Calculated properties

Cu2S2Tl in I4/mmm was studied in DFT (r2SCAN), where its volume equals 19.2 Å³/atom. In the lab, it shows a volume of 19.09 Å³/atom (diffraction).
Within r2SCAN+rVV10, F3HgPb in I4/mmm is found to have a volume of 16.6 Å³/atom.
Within r2SCAN+rVV10, half-Heusler HfPbPt is found to have a volume of 21.9 Å³/atom.
Au2In2Bi in P-3m1 (no spin) was studied in DFT (r2SCAN), where its volume equals 25.1 Å³/atom.
BBe4N in P4/mmm was studied in DFT (r2SCAN), where its volume equals 7.1 Å³/atom.
Hg2N3Ti4 in P-3m1 was studied in DFT (r2SCAN), where its volume equals 12.8 Å³/atom.
MnNi2P2 in P-3m1 was studied in r2SCAN+rVV10, where its volume equals 12.8 Å³/atom.
Within r2SCAN+rVV10, KO6Ti2V in P-1 is found to have a volume of 13.0 Å³/atom.